First-principles data

DySbI₆ (C2, no. 5) by HSE06 (remark: 4f levels left out) -> calculated direct band gap 3.12 eV, calculated band-gap energy (incl. SOC) 2.80 eV, calculated direct band gap with SOC 2.84 eV
monoclinic Cu2GeS3 (Cc) by HSE06 -> calculated direct band gap 1.20 eV, calculated band-gap energy (incl. SOC) 1.19 eV; vs expt.: band gap = 1.59 eV (exciton photoluminescence)
HoAlF₆ (Fm3̄m, no. 225) by HSE06 (remark: 4f levels left out) -> calculated direct band gap 9.54 eV
ZnInGaSe₂S₂ (P1, no. 1) by HSE06 -> calculated direct band gap 2.54 eV, calculated band-gap energy (incl. SOC) 2.48 eV
C₁₁H₉N₃ (P1̄, no. 2) by HSE06 -> calculated direct band gap 3.53 eV, calculated band-gap energy (incl. SOC) 3.48 eV
Cs₂Pb(CO₃)₂ (R3̄m, no. 166) by HSE06 -> calculated direct band gap 5.44 eV, calculated band-gap energy (incl. SOC) 4.76 eV, calculated direct band gap with SOC 4.95 eV
Rb7H5S (Cmcm) by HSE06 -> calculated direct band gap 3.40 eV, calculated band-gap energy (incl. SOC) 3.40 eV
Hg₂IBr (I4mm, no. 107) by HSE06 -> calculated direct band gap 3.04 eV, calculated band-gap energy (incl. SOC) 2.25 eV, calculated direct band gap with SOC 2.96 eV
Y3MoO7 (C2221) by HSE06 -> calculated direct band gap 1.40 eV
C₁₀H₁₄ClMnN₅O₅ (P1̄, no. 2) by r²SCAN+rVV10 -> calculated direct band gap 1.29 eV
Ni3(AsO4)2 (Cmce) by HSE06 -> calculated direct band gap 4.28 eV
Ca₅Sb₃F (I4/mcm, no. 140) by HSE06 -> calculated direct band gap 1.10 eV, calculated band-gap energy (incl. SOC) 0.80 eV, calculated direct band gap with SOC 0.90 eV
LaUO₂(CN₂) (Cm, no. 8) by r2SCAN -> calculated direct band gap 0.68 eV, calculated band-gap energy (incl. SOC) 0.51 eV
C₁₄H₁₀Br₂CuN₄ (P2₁/c, no. 14) by HSE06 -> calculated direct band gap 2.76 eV
BiI₂Cl (C2/m, no. 12) by HSE06 -> calculated direct band gap 2.98 eV, calculated band-gap energy (incl. SOC) 1.87 eV, calculated direct band gap with SOC 2.06 eV
C₂₈H₁₈Br₄CuF₂N₂O₂ (C2, no. 5) by HSE06 -> calculated direct band gap 2.96 eV